Calculated properties

W2S3Se, two-dimensional (2D) nanosheet, uniaxial ε = +1.5% along the shortest lattice translation by PBEsol -> E(ε) − E(0) 2.695 meV per atom, uniaxial stress (tension positive) 2.006 N/m
HfMoV2O8 [P2] by PBEsol -> density of states within about 0.4 eV of the Fermi energy 0.585 states/eV per atom, electron spin polarization in an energy window around E_F 80.14 %, largest local magnetic moment (spin contribution) 1.367 μ_B
yttrium fluoride [Pm-3m] by vdW-DF2 -> V/N 21.6 Å3/atom; vs expt.: YF3 (Pnma): volume 11.95 Å³/atom (diffraction)
Ba2TiRuO6 [P4/mmm], at a pressure of 6 GPa by PBE -> net spin moment 0.06 μB/atom
Ti3MoS7Se [P3m1], +3.6% strain applied along the [11-20] axis by PBE+D3(BJ) -> mean transverse strain ε_trans -0.944 %
LiF2, two-dimensional (2D) nanosheet, with the lattice vectors of AgF2 by PBE (remark: doubtful) -> average nearest-neighbor distance 1.813 Å, mean bond length between the Li site and its 4 nearest neighbours 1.813 Å
Sr2CaMoO6 [I4/m] by PBEsol -> volumetric mass density 4.971 g/cm^3, average nearest-neighbor distance 2.079 Å, a 5.715 Å, unit-cell parameter c 8.329 Å, mean bond length between the Ca site and its 6 nearest neighbours 2.258 Å
HfVS4 [P-3m1] by r²SCAN+rVV10 -> density of states within about 0.4 eV of the Fermi energy 0.348 states/eV per atom, electron spin polarization in an energy window around E_F 84.01 %, largest local magnetic moment (spin contribution) 1.273 μ_B
titanium orthosilicate [Cmmm] by PBE (remark: doubtful) -> frequency of the lowest Γ-point optical mode (negative values denote imaginary frequencies) 25.88 1/cm, direction-averaged optical dielectric constant 5.748
TiMoSi4 [Amm2], (001)-plane biaxial strain: +2% by PET-MAD-S 1.6 (machine-learned potential) -> V/N 14.1 Å3/atom
CuAsF4 [Cmmm], at a pressure of 3 GPa by PBEsol -> longest As bond length in the first coordination shell 2.146 Å, (V − V_0)/V_0 -3.742 %
ZnRh2O4 [Fd-3m] by TPSS -> theoretical direct band gap 1.122 eV; vs expt.: band gap 2.2 eV (spinel, approximate)
GeSi5N8 [Pm] by PBE -> reciprocal of the direction-averaged inverse hole effective mass 1.105 m_e
NbWAl [P-6m2] by r2SCAN -> V/N 16.7 Å3/atom
Lu2SSe2 [P-6m2] by PBE (remark: doubtful) -> heat of formation -1.65 eV atom⁻¹
Hf3Zr2N5 [C2/m], (001)-plane biaxial strain: +3% by PBE -> a 11.02 Å, lattice constant b 3.315 Å, unit-cell parameter c 7.820 Å, volumetric mass density 10.60 g/cm^3, average nearest-neighbor distance 2.254 Å, shortest Hf–neighbor distance in the first coordination shell 2.235 Å
CdGa2Sb2 [Cmmm] by r²SCAN+rVV10 -> density of states within about 0.2 eV of the Fermi energy 0.448 states/eV per atom
AuMn2FeO4 [Pmmm] by LDA -> density of states within about 0.2 eV of the Fermi energy 0.806 states/eV per atom, electron spin polarization in an energy window around E_F -43.22 %, largest local magnetic moment (spin contribution) 3.676 μ_B
Sr2SnTiO6 [Pmm2] by PBE -> frequency of the lowest Γ-point optical mode (negative values denote imaginary frequencies) -156.6 1/cm
FePb2TaO6 [Pmm2] by PET-OMat-S (machine-learned potential) (remark: without LO-TO splitting) -> highest Γ-point phonon frequency 691 1/cm
magnesium [C2/m] by revPBE (remark: doubtful: it includes the strain energy of another functional's geometry) -> energy relative to the P63/mmc phase -6.29 meV per atom
K2AgI3 [P-3m1] by PBE0 -> theoretical direct band gap 4.070 eV
PbZnSe2 [R-3m] by r2SCAN -> density of states within about 0.2 eV of the Fermi energy 0.028 states/eV per atom
CSiO4 [F222] by SevenNet-0+D3(BJ) (machine-learned potential) -> heat of formation -1.80 eV atom⁻¹
hexagonal close-packed lithium, +1% strain applied along the [11-20] axis by optB88-vdW (remark: without LO-TO splitting) -> highest Γ-point phonon frequency 318 1/cm
In3GaSe4 [P3m1], +2% strain applied along the [1-100] axis by PBE0@PBE -> theoretical energy gap 1.45 eV
CsKO [F-43m], +1.6% biaxial strain in the (111) plane by LDA -> a 6.603 Å, volumetric mass density 4.343 g/cm^3, average nearest-neighbor distance 2.763 Å, shortest O–neighbor distance in the first coordination shell 2.735 Å, longest O bond length in the first coordination shell 2.900 Å, strain component in the direction normal to (111) -2.841 %
RuCoNi2Si8 [Cm], +3% strain applied along the [100] axis by r2SCAN -> density of states within about 0.4 eV of the Fermi energy 0.263 states/eV per atom
Sr3SbFeO6 [R-3c] by r2SCAN -> largest local magnetic moment (spin contribution) 3.530 μ_B
rock-salt BaTe [Fm-3m] by PET-OMat-S (machine-learned potential) -> V/N 44.6 Å3/atom; vs expt.: volume 42.62 Å³/atom (diffraction)
KCdSb [P4/nmm], +0.75% strain applied along the [110] axis by r2SCAN (remark: doubtful: the gap is so narrow that the bands may be crossed or inverted) -> theoretical direct band gap 0.017 eV
TaNbP2 [P3m1] by SevenNet-0 (machine-learned potential) (remark: doubtful: it relaxed to a cell whose proportions differ from the given one's by over 8%) -> heat of formation -0.30 eV atom⁻¹